Computed values

## Zr3Co3Zn2Hg (space group Amm2), Pm order with 50% unlike pairs
HSE06 results
net moment: 0.37 μB per atom

## AlPt12Fe3 (space group P4/mmm), +2.25% biaxial strain parallel to (001)
PBEsol results
net moment: 0.29 μB per atom

## FeIr3 (space group Pm-3m), +0.75% biaxial strain in the (111) plane
PBEsol results
net moment: 0.00 μB per atom

## ZnRhCa2O6 (space group C2/m), P = 10 GPa
PBEsol+SOC results
net moment: 0.24 μB per atom

## CrTe2 (space group C2/m), uud state
r2SCAN results
net moment: 0.29 μB per atom
measured: CrTe2 (P-3m1): saturation moment per atom 0.5667 μB

## Al2Ir3Mn (space group P4/mmm)
N12 results
remark: not the ground state
net moment: 0.70 μB per atom

## Ni3CoSe4 (space group P-43m), -1.5% biaxial strain parallel to (110)
LDA results
net moment: 0.13 μB per atom

## FeMn2Ba3O9 (space group P3m1)
BEEF-vdW results
net moment: 0.27 μB per atom

## Ni7Mn (space group P4/mmm)
PBEsol results
net moment: 0.36 μB per atom

## Ga2MnV3C2 (space group P-3m1), ordered P-3m1 structure with 17% unlike-atom pairs
optB88-vdW results
net moment: 0.33 μB per atom

## Al4Co5Ti3 (space group Pmm2), +4.5% biaxial strain parallel to (010)
r2SCAN results
remark: doubtful
net moment: 0.16 μB per atom

## UCuGa (space group P63/mmc)
TM results
net moment: 0.89 μB per atom

## CoPt5Zn4 (space group P4/mmm), +1% biaxial strain in the (001) plane, other dimensions held
PBEsol results
net moment: 0.24 μB per atom

## Au2Cr (space group I4/mmm), +2.4% [001] uniaxial strain
LDA (VWN) results
net moment: 0.00 μB per atom

## Fe2ZrSr3O9 (space group P4/mmm)
r2SCAN results
net moment: 0.53 μB per atom

## CaCoF6 (space group R-3m), on the lattice of BaCoF6
TASK results
net moment: 0.62 μB per atom

## GdSbSO2 (space group Cm)
SCAN0 results
net moment: 1.40 μB per atom

## bcc Fe, -2.4% strain along [111], no Poisson relaxation
PBEsol results
net moment: 2.06 μB per atom
measured: unstrained Fe (Im-3m): saturation moment per atom 2.22 μB (magnetization)

## corundum-type V2O3 (space group R-3c), -0.5% biaxial strain parallel to (11-20)
r2SCAN results
net moment: 0.80 μB per atom

## CuNa2NiO4 (space group P2/m)
HSE06 results
net moment: 0.37 μB per atom

## Bi2MnBaO8 (space group C2/m)
vdW-DF-cx results
net moment: 0.25 μB per atom

## hexagonal Gd2O3
PBE0 results
net moment: 2.80 μB per atom

## NbTa2CrN4 (space group R3m)
LDA results
remark: doubtful: the result may owe much to the strain of another method's geometry
net moment: 0.31 μB per atom

## CoUSr2O6 (space group Fm-3m)
PBEsol+SOC results
remark: doubtful
net moment: 0.10 μB per atom

## V2W2SSe7 (space group P3m1)
LDA results
net moment: 0.09 μB per atom

## Ga2Mn2Si (space group P-3m1), alternating spin-up and spin-down (11-20) planes
r2SCAN results
net moment: 0.00 μB per atom

## Mn5Ga2Ge (space group I-4m2), +2% biaxial strain in the (001) plane
r2SCAN results
remark: not the ground state
net moment: 0.00 μB per atom

## Al3Np (space group Pm-3m)
LDA (VWN) results
remark: not the ground state
net moment: 0.96 μB per atom

## SmAsO4 (space group I41/a), +1.6% biaxial strain parallel to (001)
PBEsol results
net moment: 0.83 μB per atom

## ReSnSe4 (space group P2/m)
optB88-vdW results
net moment: 0.16 μB per atom

## Mn2N (space group P-31m), 120-degree spin ordering
AM05 results
net moment: 0.00 μB per atom

## CuUP2 (space group I4/mmm)
HSE06 results
net moment: 0.50 μB per atom
measured: saturation moment per atom 0.245 μB (single crystal, magnetisation)